DFT results

Calculations on NiMnF8 (P2/c) with DFT-HSE06 yield a calculated VBM–CBM gap of 3.0 eV.

With r2SCAN+rVV10, we obtain for Li2Pt2In (R-3m) a bulk modulus K of 109 GPa.

Calculations on Ca3Ga3Ge2TaO14 (P321) with derived from the study of a defect (r2SCAN, against HSE06's band edges), and from the study of self-trapping (r2SCAN, with the carrier's self-interaction removed) yield an energy cost of replacing a hole with a proton of -1.46 eV.

Calculations on Tl2Ga2Se3S (Fmm2) with DFT-r2SCAN yield a volume per atom of 26 Å³/atom.

With DFT-r2SCAN, we obtain for sodium wolframate (Cmcm) an E_form of -2.3 eV per atom. Experiment gives Na2WO4 (Fd-3m) a formation enthalpy of -1543.9 kJ/mol.

With DFT-PBEsol, we obtain for Nb2AuN (Cmcm) a volume per atom of 14 Å³/atom.

With DFT-r2SCAN, we obtain for a Ca3BeV12O32(111) slab (P1) a surface energy per unit area of 0.5 J/m^2.

With DFT-PBEsol, we obtain for AgHg2AlO4 (P2/c) a shear modulus μ of 10 GPa and a tensile modulus of 29 GPa.

With r2SCAN+rVV10, we obtain for Mg4HgS5 (I4/m) a shear modulus μ of 48 GPa and a tensile modulus of 119 GPa.

Calculations on Ca3YO4 (P4/mmm) with DFT-r2SCAN yield a bulk modulus K of 128 GPa.

With r2SCAN+rVV10, we obtain for Zn15GeF32 (Cmmm) (non-spin-polarized) a crystallographic density Dx of 4.93 g/cc and a cohesive energy Ec of 3.75 eV per atom.

With DFT-HSE06, we obtain for wurtzite manganese monotelluride (P6_3mc) a volume per atom of 32 Å³/atom. Experiment gives MnTe (P63/mmc) a volume of 25.25 Å³/atom (diffraction).

Calculations on LiSm4Ni (F-43m) with DFT-r2SCAN yield a shear modulus μ of 14 GPa and a tensile modulus of 37 GPa.

With DFT-HSE06, we obtain for SrTm2O4 (Cmcm) (remark: 4f levels left out) a calculated minimum direct band gap of 4.87 eV and a calculated band gap in the presence of spin-orbit coupling of 4.79 eV.

With G₀W₀@r2SCAN, we obtain for Li6Ba8Mg2NF23 (Immm) a calculated fundamental band gap from G₀W₀ of 5.18 eV.

Calculations on the (001) surface of Mo13N24 (C2/m) with r2SCAN+rVV10 yield a surface energy per unit area of 2.5 J/m^2.

Calculations on Ir2Nb9N8 (R3m) with DFT-r2SCAN yield a crystallographic density Dx of 10.01 g/cc, an E_hull (compound itself excluded from the hull) of 119 meV per atom, a cohesive energy Ec of 6.91 eV per atom and a density of states at the Fermi energy of 0.22 per eV per atom.

Calculations on LiMg7AlV6O15 (P1) with r2SCAN+U yield a largest atomic magnetic moment of 2.17 Bohr magnetons, a saturation magnetisation μ_0M_s of 0.00 T and an E(lowest non-FM order) − E(FM) of -209 meV per magnetic atom.

Calculations on La2NiZn2 (Cmcm) with DFT-PBEsol yield a volume per atom of 22 Å³/atom.

With DFT-r2SCAN, we obtain for TlBa2ReO6 (C2/m) a magnetization M of 0.0 Bohr magnetons per atom.

Calculations on a LiMgOF(001) slab (P4/mmm) with DFT-r2SCAN yield a surface energy per unit area of 0.6 J/m^2.

Calculations on Ta3Co4Be7Si (Fm-3m) with DFT-r2SCAN (remark: the magnetic order is undecided) yield a magnetization M of 0.0 Bohr magnetons per atom.

Calculations on Ca2Hf3O8 (P-1) with DFT-HSE06 yield a volume per atom of 13 Å³/atom.

With DFT-r2SCAN, we obtain for TaMo2Te5I (Pmmn) an E_form of -0.3 eV per atom.